Computed values

Formula, Space group, System, Theory, "Computed direct gap Eg,dir [eV]", expt.
barium silver antimonide (Ba2AgSb), Fm-3m, -, DFT-r2SCAN, 0.817, -
AlB3N4, Imm2, external pressure of 1 GPa, PBE0, 4.885, -
calcite-type InBO3, R-3c, -, GW (G0W0 from PBE), 5.332, -
ordered Ga0.5Al0.5Sb, P3m1, -, GW (G0W0 from PBE), 0.713, -
magnesium zinc oxide (Mg2ZnO3), P-3m1, +1% biaxial strain parallel to (0001), GW (G0W0 from PBEsol), 5.192, -
trigonal Ge2Bi2Te5, -, -, GW (G0W0 from PBEsol), 0.881, -
yttrium tantalum oxide (Y3TaO7), Cmcm, +2% biaxial strain parallel to (001), HSE06@PBE, 5.418, -
α-Si3N4, P31c, +0.8% biaxial strain parallel to (0001), vdW-DF-cx, 4.519, "unstrained Si3N4 (P31c): optical gap = 5.6 eV (powder, diffuse reflectance edge)"
thallium bromide (TlBr), -, "two-dimensional structure, under an in-plane biaxial strain of +1.6%", revPBE, 3.203, -
ordered Mg0.25Cd0.25Zn0.5Te, Cm, -, DFT (LDA), 1.248, -
alpha-LiBO2, -, -2.25% axial strain along [001] at fixed cross-section, HSE06@PBE, 7.582, unstrained LiBO2 (P21/c): optical gap = 7.56 eV (vacuum-UV transmission cutoff)
ordered Hf0.25Zr0.75O2, Pmm2, -, RPBE, 4.236, -